DFT results

1. triclinic ordered Cd₀.₆Zn₀.₄S₀.₆Te₀.₁Se₀.₃ in P1, no. 1: DFT (PBEsol) formation enthalpy -0.62 eV/atom
2. monoclinic SiGe₂N₄ in P2₁/m, no. 11: SevenNet-0 (machine-learned potential) formation enthalpy -0.45 eV/atom
3. MnSnCl6 in R3: rev-vdW-DF2 formation enthalpy -1.13 eV/atom
4. cubic ordered Ba₀.₇₅Sr₀.₂₅F₂ in Pm3̄m, no. 221: DFT-LDA formation enthalpy -4.32 eV/atom
5. rhombohedral cadmium silicon arsenide in R3m, no. 160: DFT (PBE) formation enthalpy 0.04 eV/atom [measured: CdSiAs2 (I-42d): formation enthalpy -74.5 kJ/mol]
6. Hf2Se3S, sheet: PET-OMAD-S (machine-learned potential) formation enthalpy -1.38 eV/atom
7. CoPd3Si8 in Pmmm: LAK (remark: doubtful: it includes the strain energy of another functional's geometry) formation enthalpy 0.00 eV/atom
8. monoclinic ordered Mg₀.₂Zn₀.₂Cd₀.₆O in Cm, no. 8: PBE+D3 (remark: doubtful: it includes the strain energy of another functional's geometry) formation enthalpy -1.40 eV/atom
9. α-quartz GeO2 in P3221: LAK (remark: doubtful: it includes the strain energy of another functional's geometry) formation enthalpy -1.80 eV/atom [measured: formation enthalpy -550 kJ/mol (298 K, thermochemical tables)]
10. rhombohedral In₅N₂P₃ in R3m, no. 160: MACE-MPA-0 (machine-learned potential) formation enthalpy 0.02 eV/atom
11. orthorhombic ordered LaNi₂Si₀.₅Ge₁.₅ in Amm2, no. 38: revPBE (remark: doubtful: it includes the strain energy of another functional's geometry) formation enthalpy -0.67 eV/atom
12. W2Mo in P-3m1: MACE-MPA-0 (machine-learned potential) formation enthalpy 0.00 eV/atom